compound  space group  system  functional  remark  result  expt.
zirconium(IV) telluride (ZrTe2)  #164  -  optB88-vdW  -  formation enthalpy -0.95 eV/atom  formation enthalpy = -294.1 kJ/mol (powder, 298.15 K, fluorine combustion calorimetry)
monoclinic hafnium(IV) oxide  #14  -1.5% uniaxial strain parallel to [100]  SevenNet-l3i5 (machine-learned potential)  -  V/N 11.6 Å³/atom  unstrained HfO2 (P21/c): volume = 11.53 Å³/atom (diffraction)
Pt2Mo-type MoNi2  Immm  -  DFT-PBE  -  V/N 12.3 Å³/atom  -
CoMo2RuSi2  #47  (001) biaxial strain, ε∥ = +2.4%, ε⊥ = 0  BLYP  -  density of states within about 0.2 eV of the Fermi energy 0.706 states/eV per atom  -
SnGe  P2/c  -  DFT-PBE  -  formation enthalpy 0.16 eV/atom  -
C2NTaTi2  #107  -  DFT-PBEsol  -  density of states within about 0.2 eV of the Fermi energy 0.341 states/eV per atom  -
3C-aluminium nitride  -  -  DFT-PBE  doubtful  harmonic average of the effective mass of holes over crystal directions 0.661 m0  -
MnNbRu2  #225  -  SevenNet-0 (machine-learned potential)  -  formation enthalpy -0.19 eV/atom  -
As2Ga3P  #119  -  LAK  -  theoretical smallest direct gap 1.470 eV  -
Al2GaInP4  #156  biaxially strained by -1.5% in the (0001) plane  GW (G0W0 from PBE)  -  theoretical band gap 1.81 eV  -
tetragonal germanium(IV) oxide  -  -  DFT-PBE  -  shear modulus (VRH average) 122.2 GPa; E_Hill 305.1 GPa; C11 257.4 GPa; C12 141.8 GPa; C13 149.9 GPa  shear modulus = 150 GPa (tetragonal), Young's modulus = 378 GPa (tetragonal, isotropic average), C11 = 337.2 GPa (single crystal, ultrasonics), C12 = 188.2 GPa (rutile structure, 298 K), C13 = 187.4 GPa (rutile structure, 298 K)
Sr2ZrMnO6  P4/mmm  -  DFT-PBE  not the ground state  formation enthalpy -2.75 eV/atom  -
GeSnTe2  -  nanosheet  revPBE  -  me* 0.12 m0  -
SSnTe  #11  -  PBE+D3(BJ)  -  density of states within about 0.2 eV of the Fermi energy 0.229 states/eV per atom  -
Co4TiW  #216  -  MACE-MPA-0 (machine-learned potential)  -  V/N 12.2 Å³/atom  -
tungsten(IV) telluride (WTe2)  -  nanosheet  DFT (LDA)  -  me* 0.31 m0  -
Co4Ge3Zn  #146  -  DFT-r2SCAN  -  density of states within about 0.2 eV of the Fermi energy 0.289 states/eV per atom; DOS spin polarization near EF -39.51 %; maximum local spin moment 0.738 Bohr magnetons  -
2H-copper(I) gallium oxide  #194  biaxially strained by +2% in the (0001) plane  DFT-PBE  -  V/N 11.8 Å³/atom  unstrained CuGaO2 (R-3m): volume = 11.32 Å³/atom (diffraction)
BST 50/50 (BaSrTi2O6)  #225  -  DFT-PBE  -  V/N 12.7 Å³/atom  -
Pt2Mo-type Ni2V  #71  biaxially strained by -1% in the (100) plane  DFT-PBEsol  doubtful: the average over energy may be far from the value at the Fermi level itself, and can even change the other way  density of states within about 0.2 eV of the Fermi energy 0.868 states/eV per atom  -
Ti2TaPd3Si3  Amm2  -  DFT (LDA)  -  density of states within about 0.2 eV of the Fermi energy 0.498 states/eV per atom  -
PdNiSi2  P21/m  +0.75% biaxial strain in the (001) plane  rSCAN  -  density of states within about 0.2 eV of the Fermi energy 0.281 states/eV per atom  -
O7Pb3Zr2  #139  -  DFT-PBEsol  -  me* 0.40 m0  -
AsHLi4  #88  -  DFT (LDA)  -  harmonic average of the effective mass of holes over crystal directions 1.010 m0  -